{"formula": "In3N2P", "sg": "P3m1", "xc": "r2SCAN meta-GGA", "remark": "without LO-TO splitting", "ω_max(Γ) [1/cm]": 549}
{"formula": "Cd3ZnS3Te", "sg": "P3m1", "xc": "optB88-vdW", "frequency of the lowest Γ-point optical mode (negative values denote imaginary frequencies) [1/cm]": 25.50}
{"formula": "InAlS3", "sg": "R3m", "case": "under biaxial strain of +1.5% in the (0001) plane", "xc": "vdW-DF2", "strain energy per atom [meV/atom]": 3.804, "avg. in-plane stress (+ = tension) [GPa]": 1.603}
{"formula": "Mn4Fe3Ni", "sg": "P4/mmm", "xc": "r2SCAN meta-GGA", "remark": "doubtful: the cells may be in different spin or electronic states, so their differences needn't come from the stated change; without LO-TO splitting", "ω_max(Γ) [1/cm]": 284}
{"formula": "ordered YNi4Sn0.5Ge0.5", "sg": "Immm", "xc": "mBEEF", "V/N [A^3/atom]": 14.3}
{"formula": "FrScTe2", "sg": "P6_3/mmc", "xc": "DFT (PBEsol)", "harmonic average of the effective mass of holes over crystal directions [mₑ]": 0.329, "isotropic shear modulus μ (Hill approximation) [GPa]": 18.29, "Hill-averaged Young's modulus [GPa]": 46.09, "C11 [GPa]": 50.39, "C12 [GPa]": 19.86}
{"formula": "B2PSb", "sg": "P-4m2", "case": "+1.12% [110]/[001] shear strain", "xc": "GW (G₀W₀@PBE)", "calculated smallest direct gap [eV]": 1.183}
{"formula": "CaPdTe", "sg": "P-6m2", "xc": "rev-vdW-DF2", "V/N [A^3/atom]": 24.9}
{"formula": "Ba2P", "sg": "Pnnm", "xc": "HSE06 hybrid DFT", "heat of formation [eV per atom]": -0.92}
{"formula": "BaAg2Sn3", "sg": "P6/mmm", "xc": "PET-OMat-S (machine-learned potential)", "isotropic shear modulus μ (Hill approximation) [GPa]": 19.86, "Hill-averaged Young's modulus [GPa]": 52.09, "C11 [GPa]": 72.75, "C12 [GPa]": 23.77, "C13 [GPa]": 31.46, "C33 [GPa]": 102.8}
{"formula": "CsK4CuO2Se", "sg": "P4/mmm", "case": "-1.5% strain applied along the [001] axis", "xc": "MACE-MPA-0 (machine-learned potential)", "V/N [A^3/atom]": 29.5}
{"formula": "alpha-Bi2SeO5", "sg": "Aem2", "case": "+1.5% biaxial strain in the (001) plane", "experiment": "Bi2SeO5 (Aem2): a = 11.425, b = 16.244, c = 5.487 Å (293 K, diffraction, on the paper's own axes)", "xc": "r²SCAN+D3(BJ)", "a-axis lattice constant [Å]": 11.53, "lattice constant b [Å]": 16.51, "lattice parameter c [Å]": 5.436, "crystal density [g cm⁻³]": 7.406, "mean NN distance [Å]": 1.929, "shortest Se–X distance (X in the first shell) [Å]": 1.696}
{"formula": "SbSeS", "sg": "Cm", "xc": "HSE06+D3(BJ)", "frequency of the highest optical mode at Γ in the computed cell [1/cm]": 393.9}
{"formula": "Sr2CuN2", "sg": "I4/mmm", "xc": "PET-MAD-S 1.6 (machine-learned potential)", "compression modulus [GPa]": 76}
{"formula": "bromellite (BeO)", "experiment": "a = 2.699, c = 4.401 Å (hexagonal), density 3.03 g/cm³ (293 K)", "xc": "r2SCAN meta-GGA", "a-axis lattice constant [Å]": 2.690, "lattice parameter c [Å]": 4.370, "crystal density [g cm⁻³]": 3.032, "mean NN distance [Å]": 1.643, "mean Be–neighbor distance (4 nearest neighbors) [Å]": 1.645}
{"formula": "SrCd2O3", "sg": "Immm", "xc": "r2SCAN meta-GGA", "heat of formation [eV per atom]": -1.77}
{"formula": "SnSe2", "sg": "R-3m", "case": "constrained to the ZrSe2 lattice", "experiment": "unstrained SnSe2 (CdI2 type (C6), P-3m1): band gap 1.0 eV (indirect)", "xc": "rVV10", "calculated band gap [eV]": 0.00}
{"formula": "Cs3ZnF6", "sg": "P-1", "xc": "HSE06 hybrid DFT", "calculated band gap [eV]": 0.00}
{"formula": "CaAl2Te4", "sg": "P4/nbm", "xc": "DFT (PBEsol)", "calculated band gap [eV]": 1.22}
{"formula": "YPd2Al3", "sg": "P6/mmm", "xc": "TPSS", "N(E) within ~0.2 eV of EF [states/eV per atom]": 0.423}
{"formula": "SrHg2In2", "sg": "I4/mmm", "xc": "r2SCAN meta-GGA", "crystal density [g cm⁻³]": 8.782, "mean NN distance [Å]": 2.994, "a-axis lattice constant [Å]": 4.589, "lattice parameter c [Å]": 12.90, "mean distance between the indium site and the 4 closest atoms [Å]": 2.937}
{"formula": "RbMg4Sb3", "sg": "P4/mmm", "xc": "DFT (PBEsol)", "compression modulus [GPa]": 23}
{"formula": "Ta5Sn", "sg": "Cmmm", "xc": "r²SCAN+SOC", "heat of formation [eV per atom]": -0.05}
{"formula": "ZrCuGaAl", "sg": "Pmmm", "xc": "r2SCAN meta-GGA", "heat of formation [eV per atom]": -0.47}